Calculated properties

* ScAlV2O8 in I-4m2: DFT-r2SCAN volume per atom 11.0 Å³/atom
* platinum telluride PtTe₂ in #12: DFT (LDA) volume per atom 25.6 Å³/atom; vs measured: PtTe2 (P-3m1): volume = 24.43 Å³/atom (diffraction)
* Pt₄BiSb₃Se₄ in #8: PET-MAD-S 1.6 (machine-learned potential) volume per atom 23.1 Å³/atom
* intermetallic La₆Ru₂Zn in #12: DFT-PBEsol volume per atom 26.4 Å³/atom
* Mg₃ZnHgSTe₄ in #8: DFT-r2SCAN volume per atom 30.9 Å³/atom
* intermetallic BaPd₅Ga₂ in #71: DFT-PBEsol volume per atom 18.0 Å³/atom
* SrMg2H6 in P-31m: PET-OMat-S+D3(BJ) (machine-learned potential) volume per atom 12.7 Å³/atom
* Sr₄Nb₃SbO₁₄ in #8: SevenNet-l3i5 (machine-learned potential) volume per atom 14.5 Å³/atom
* intermetallic Fe₄Co₃ in #166: MACE-MPA-0 (machine-learned potential) volume per atom 11.7 Å³/atom
* cesium tin lead selenide Cs₂SnPbSe₆ in #1: PET-OMAD-S (machine-learned potential) volume per atom 35.1 Å³/atom
* Al₄SnSiTe₂ in #82: DFT-PBEsol volume per atom 28.1 Å³/atom
* ordered HfAs₀.₅P₀.₅ in #194: DFT-PBEsol volume per atom 18.3 Å³/atom